Computed values

At the LDA level, Ca₆Ge₂SO in Fm-3m shows a volume of 22.9 Å³/atom.

At the GGA-PBE level, SnGeSi2O8 in C2 shows a volume of 16.2 Å³/atom.

According to SevenNet-l3i5 (machine-learned potential), ZnZr₂NiIn in Cmmm has a volume of 18.5 Å³/atom.

At the GGA-PBEsol level, lautite (CuAsS) shows a volume of 18.9 Å³/atom. Measurements on it find a volume of 19.37 Å³/atom (diffraction).

At the GGA-PBE level, CoNiSi4 in Pmmn shows a volume of 13.0 Å³/atom.

According to GGA-PBE, ordered ZnSn₀.₅Ge₀.₅O₃ in R3 has a volume of 10.8 Å³/atom.

According to GGA-PBEsol, Hf₈C₅ in R-3m has a volume of 14.9 Å³/atom.

According to GGA-PBEsol, ordered Mg₀.₂Cd₀.₂Zn₀.₆O in Cm has a volume of 12.6 Å³/atom.